Simulation summary

With HSE06, we obtain for Ti3N (space group P6322) (remark: doubtful: the average over energy may be far from the value at the Fermi level itself, and can even change the other way) a density of states N(E) averaged over approximately E_F ± 0.4 eV of 0.334 states/eV per atom.
With r2SCAN, we obtain for Mg2Sn2P3As (space group C2) a calculated widest band gap in the vicinity of the Fermi level of 1.550 eV and a calculated electronic gap between occupied and empty levels of 1.550 eV.
Calculations on wurtzite ZnTe (space group P63mc) with CAM-B3LYP yield a calculated widest band gap in the vicinity of the Fermi level of 4.744 eV and a calculated electronic gap between occupied and empty levels of 4.744 eV. When ZnTe (P63mc) is measured, the band gap is 2.3 eV (nanostructure, micro-photoluminescence of single nanowires at room temperature).
Calculations on CoAgAl (space group I4mm) with MACE-MPA-0 (machine-learned potential) yield an elastic modulus C44 of 67.44 GPa, a Poisson's ratio ν_H in the Hill approximation of 0.312, a v_L (polycrystal) of 4.949 km/s, a transverse sound velocity v_t of the polycrystalline aggregate of 2.588 km/s and a Debye temperature from elastic constants of 357.3 K.
Calculations on the BeZnS2(0 1 0) surface (space group Pmn21) (film thickness 14.5 Å) with HSE12s yield a calculated energy band gap of 3.9 eV.
Calculations on a nanosheet of InGa3Se3S (space group Pm) (2 ML) with r2SCAN+D3(BJ) yield a hole effective mass m_h* harmonically averaged over directions of 3.122 m_0.
Calculations on Sc3Zn4Si2 (space group P-62m) with PBEsol yield a bulk modulus of 105 GPa.
With r2SCAN, we obtain for a film with its surfaces parallel to the (10-10) planes of HfZr2C3 (film thickness ~11 Å, {211}-oriented with respect to the parent cubic axes, B in place of the outermost C) a work function Φ of 3.8 eV.